Computed values

SrZnSi2O6 [No. 15]; SevenNet-0 (machine-learned potential); lowest optical phonon at the zone centre (negative if imaginary): 65.60 cm⁻¹
In6Al2N7P [No. 8]; r2SCAN (remark: doubtful: it includes the strain energy of another functional's geometry); energy of formation: -0.30 eV per atom
Cr2O3 (chromium(III) oxide) [No. 167], ε_[11-20] = +0.75%, uniaxial; CHGNet 0.3.0 (machine-learned potential); volume: 10.3 Å³ per atom [measured: unstrained Cr2O3 (R-3c): volume 9.66 Å³/atom (diffraction)]
CaCu5-type SrPt5; r2SCAN (remark: doubtful: it includes the strain energy of another functional's geometry); energy of formation: -0.60 eV per atom
ordered Ge0.8Si0.2 [No. 74], (010)-plane biaxial strain: -0.75%; Tersoff (force field); energy relative to the unstrained cell: 1.439 meV/atom; mean in-plane stress, positive in tension: -1.412 GPa
ordered In0.5Sc0.5N [No. 156]; PBEsol; volume: 14.8 Å³ per atom
InGa2BN4 [Cm], at 10 GPa; PBEsol; hole mass (harmonic mean over directions): 0.480 m_e
Cd3SeTe2 [No. 156], ε_[0001] = -3.6%, uniaxial; bond-order (force field); lowest optical phonon at the zone centre (negative if imaginary): 38.58 cm⁻¹